Computed values

r2SCAN meta-GGA run on CaCu2AlS4 (space group I-42m), neutral S-on-Al antisite, 32-atom cell finished: density of electronic states g(E) within roughly 0.4 eV on either side of the Fermi level = 0.291 states/eV per atom
DFT (PBEsol) run on Fe₂KRbSe₄ (space group C2), Se-site P (P(Se)) (5-fold site), 1 of 16 replaced finished: M_tot per cell = 1 Bohr magnetons, maximum local spin moment = 2.718 Bohr magnetons
PET-OMat-S (machine-learned potential) run on YbAuIn (space group P-62m) finished: mean atomic volume = 22.4 Å^3/atom; vs expt.: volume 23.02 Å³/atom (diffraction)
r2SCAN+SOC run on Cu₂IrMg₄ (space group R3̄m), (0001) face, film thickness 14.1 Å finished: computed band-gap energy = 0.00 eV
GAM run on Ni₂Pt₃Co (space group Cmmm), (010) face, film thickness 5.7 Å (remark: doubtful: it includes the strain energy of another functional's geometry) finished: specific surface energy = 1.98 J/m2
rVV10 run on WSTe (space group Pmma), 2D form, 3 layers thick finished: VBM depth below vacuum = 4.88 eV
HSE06+D3(BJ) run on Ti₂Hf₃Se₉Te (space group P3m1), neutral H interstitial (Hᵢ), 45 atoms per supercell, pure elements as reference (remark: doubtful: it includes the strain energy of another functional's geometry) finished: defect formation enthalpy ΔH_f = 0.91 eV
r2SCAN meta-GGA run on RuLa₂Si (space group R3m), neutral Ru vacancy (V(Ru)), supercell size: 28 atoms (remark: doubtful: the average over energy may be far from the value at the Fermi level itself, and can even change the other way) finished: density of electronic states g(E) within roughly 0.4 eV on either side of the Fermi level = 0.993 states/eV per atom